First-principles data

According to DFT-PBEsol, the Rh-Zn compound Rh<sub>7</sub>Zn [Fm-3m] (remark: without LO-TO splitting) has a highest phonon wavenumber at q = 0 (without LO–TO splitting) of 264 1/cm.

At the DFT-PBEsol level, CsRbZnFeH6 [P3m1] (remark: without LO-TO splitting) shows a highest phonon wavenumber at q = 0 (without LO–TO splitting) of 1698 1/cm.

At the SevenNet-0 (machine-learned potential) level, F<sub>2</sub>I<sub>2</sub>Rb<sub>2</sub>Zn [I4/mmm] (remark: without LO-TO splitting) shows a highest phonon wavenumber at q = 0 (without LO–TO splitting) of 208 1/cm.

According to PET-OMat-S (machine-learned potential), ordered In<sub>0.6</sub>Al<sub>0.4</sub>Sb<sub>0.8</sub>As<sub>0.2</sub> [Imm2] (remark: without LO-TO splitting) has a highest phonon wavenumber at q = 0 (without LO–TO splitting) of 309 1/cm.

At the r²SCAN+D3(BJ)-ATM level, BaTiO3 [Amm2] (remark: without LO-TO splitting) shows a highest phonon wavenumber at q = 0 (without LO–TO splitting) of 539 1/cm. Measurements on it find a highest zone-centre phonon of 532 cm⁻¹ (Raman scattering).

At the SevenNet-0 (machine-learned potential) level, the iron aluminum boride FeAl<sub>2</sub>B<sub>2</sub> [P4/mbm] (remark: without LO-TO splitting) shows a highest phonon wavenumber at q = 0 (without LO–TO splitting) of 965 1/cm.

At the DFT (LDA) level, the rubidium palladium oxide Rb<sub>2</sub>PdO<sub>2</sub> [Immm] (remark: without LO-TO splitting) shows a highest phonon wavenumber at q = 0 (without LO–TO splitting) of 525 1/cm.

At the MACE-MPA-0 (machine-learned potential) level, the bismuth gallium iron oxide BiGa<sub>2</sub>FeO<sub>6</sub> [R3] (remark: not the ground state; without LO-TO splitting) shows a highest phonon wavenumber at q = 0 (without LO–TO splitting) of 608 1/cm.

At the SevenNet-0 (machine-learned potential) level, ordered Ba<sub>0.5</sub>Ca<sub>0.5</sub>Cd<sub>2</sub>As<sub>2</sub> [Cmmm] (remark: without LO-TO splitting) shows a highest phonon wavenumber at q = 0 (without LO–TO splitting) of 162 1/cm.

According to DFT-PBEsol, the potassium lithium cadmium selenide KLiCdSe<sub>2</sub> [C2/m] (remark: without LO-TO splitting) has a highest phonon wavenumber at q = 0 (without LO–TO splitting) of 362 1/cm.

According to SevenNet-l3i5 (machine-learned potential), Ni3PdPt4Ga4 [Cm] (remark: without LO-TO splitting) has a highest phonon wavenumber at q = 0 (without LO–TO splitting) of 245 1/cm.

At the PET-OMat-S (machine-learned potential) level, C4GeSi7 [P3m1] (remark: without LO-TO splitting) shows a highest phonon wavenumber at q = 0 (without LO–TO splitting) of 893 1/cm.

At the PET-OMat-S (machine-learned potential) level, the manganese nickel aluminum sulfide Mn<sub>2</sub>Ni<sub>3</sub>AlS<sub>8</sub> [R-3m] (remark: without LO-TO splitting) shows a highest phonon wavenumber at q = 0 (without LO–TO splitting) of 381 1/cm.

According to DFT-PBEsol, LuInAl2O6 [P4/mmm] (remark: without LO-TO splitting) has a highest phonon wavenumber at q = 0 (without LO–TO splitting) of 834 1/cm.

At the PET-OMat-S (machine-learned potential) level, the Rh-Co-Ni-Al compound Rh<sub>2</sub>CoNiAl<sub>4</sub> [P4mm] (remark: without LO-TO splitting) shows a highest phonon wavenumber at q = 0 (without LO–TO splitting) of 399 1/cm.

According to MACE-MPA-0 (machine-learned potential), MnCr2Co3 [C2/m] (remark: without LO-TO splitting) has a highest phonon wavenumber at q = 0 (without LO–TO splitting) of 219 1/cm.

According to PET-OMAD-S (machine-learned potential), the Na-Li-La-Bi compound NaLi<sub>2</sub>LaBi<sub>2</sub> [P-3m1] (remark: without LO-TO splitting) has a highest phonon wavenumber at q = 0 (without LO–TO splitting) of 318 1/cm.

According to Stillinger-Weber (force field), ordered Cd<sub>0.125</sub>Hg<sub>0.875</sub>S<sub>0.625</sub>Se<sub>0.375</sub> [P3m1] (remark: without LO-TO splitting) has a highest phonon wavenumber at q = 0 (without LO–TO splitting) of 361 1/cm.

According to PET-OMat-S (machine-learned potential), Y5Ga3N8 [C222] (remark: without LO-TO splitting) has a highest phonon wavenumber at q = 0 (without LO–TO splitting) of 659 1/cm.

At the PET-OMAD-S (machine-learned potential) level, the cesium scandium chloride Cs<sub>2</sub>ScCl<sub>5</sub> [P4/mmm] (remark: without LO-TO splitting) shows a highest phonon wavenumber at q = 0 (without LO–TO splitting) of 312 1/cm.

According to SevenNet-0 (machine-learned potential), the Pt-Zn-Al compound Pt<sub>4</sub>Zn<sub>3</sub>Al [I4/mmm] (remark: without LO-TO splitting) has a highest phonon wavenumber at q = 0 (without LO–TO splitting) of 288 1/cm.

According to PET-OMat-S (machine-learned potential), wurtzite indium nitride (ε<sub>biax</sub> = +1.5% in the (0001) plane) (remark: without LO-TO splitting) has a highest phonon wavenumber at q = 0 (without LO–TO splitting) of 526 1/cm. In the lab, InN (F-43m) shows a highest zone-centre phonon of 457 cm⁻¹ (film, Raman scattering).

At the PET-OMat-S (machine-learned potential) level, PdNi2CoIn2 [Cmmm] (remark: without LO-TO splitting) shows a highest phonon wavenumber at q = 0 (without LO–TO splitting) of 260 1/cm.

According to DFT-r2SCAN, TaMnIrNi [Pmmm] (remark: doubtful; without LO-TO splitting) has a highest phonon wavenumber at q = 0 (without LO–TO splitting) of 270 1/cm.